Calculations on a bismuth-for-germanium substitution in ordered Ge0.1Si0.9 (R3m) (sublattice concentration 1/4) with LDA yield a calculated largest spacing between adjacent energy levels near the Fermi level of 0.219 eV and a calculated HOMO-LUMO energy gap ΔEHL of 0.000 eV.
With PBEsol, we obtain for a neutral vacant titanium site (site 1 of 2) in ordered Ba0.5Sr0.5TiO3 (R3m) (40 atoms/cell) a mean outward displacement of first-shell atoms from the defect site of 0.111 angstrom and a largest displacement of a host atom of 0.183 angstrom.
Calculations on a neutral bismuth antisite on the antimony site (next to 1 Se and 5 Te) in ordered BiSbSe0.5Te2.5 (P1) (30-atom cell, chemical potentials of the pure elements) with r²SCAN+D3(BJ) yield a ΔEf of -0.32 eV.
With HSEsol, we obtain for rocksalt barium telluride(110) (Fm-3m) (19.7-Å-thick slab) an ionisation energy of 4.48 eV. In the lab, BaTe (cubic, Fm-3m) shows an ionisation energy of 4.8 eV (298 K, photoelectric threshold).
Calculations on a zirconium-for-niobium substitution in ordered LiTa0.5Nb0.5O3 (R3) (sublattice concentration 1/4) with PBEsol yield a total spin moment per cell of 0.996 μB and a largest atomic spin magnetic moment of 0.067 μB.
Calculations on rocksalt titanium monocarbide(001) (8.6-Å-thick slab) with LDA yield a work function of 4.78 eV. As measured, it has a work function of 3.8 eV ((001) face, experiment quoted from Oshima et al.).
With HSE06@PBE, we obtain for an antimony-for-cadmium substitution in a sheet of cadmium(II) chloride (doped with 14.3% antimony) a calculated largest spacing between adjacent energy levels near the Fermi level of 3.161 eV, a calculated HOMO-LUMO energy gap ΔEHL of 1.557 eV, a total spin moment per cell of 1 μB and a largest atomic spin magnetic moment of 0.325 μB.
With PBEsol, we obtain for a sheet of α-MoCl3 (C2/m) (1 layer) an EA of 4.93 eV.
With PBEsol, we obtain for ordered In0.2Ga0.8P0.6As0.4 (Cm) a hole conductivity effective mass (directional harmonic mean) of 0.141 m₀, an arithmetic mean of the Voigt and Reuss shear moduli of 43.85 GPa, an E_Hill of 109.9 GPa, a Poisson's ratio (Hill) of 0.253 and a theoretical Vickers hardness (Hv, empirical model) of 6.622 GPa.
Calculations on the (001) surface of scheelite-type BaWO4 (I41/a) (9.7 Å film) with PBE yield a mean NN distance of 1.961 angstrom, a film thickness t from the outermost nuclear positions of 8.309 angstrom and a separation of the closest pair of atoms of 1.787 angstrom.
Calculations on ordered YSc0.5In0.5N2 (C2/m) with HSE03 yield a calculated Eg of 1.77 eV.
With vdW-DF-C09, we obtain for GaAl5PSb2As3 (Pm) (remark: doubtful: it includes the strain energy of another functional's geometry) a formation energy referenced to the Pm phases of GaAl5PAs5 and GaAl5PSb5 of 24.33 meV per atom.
Calculations on the (010) surface of FeB4 (Pnnm) (5.3 Å film) with LDA (remark: doubtful) yield a work function of 6.16 eV.
With PBE, we obtain for a two-dimensional structure of HfSeTe (P3m1) (1-layer-thick film) a work function of 4.79 eV.
Calculations on a film with its surfaces parallel to the (001) planes of LiAg intermetallic (ca. 9 Å thick) with PBE (remark: doubtful) yield a near-Fermi-level density of states (DOS, window half-width ≈ 0.2 eV) of 0.267 states/eV per atom.
With PBEsol+U, we obtain for HfGeZrTiO8 (P2) (remark: doubtful) a hole conductivity effective mass (directional harmonic mean) of 2.597 m₀.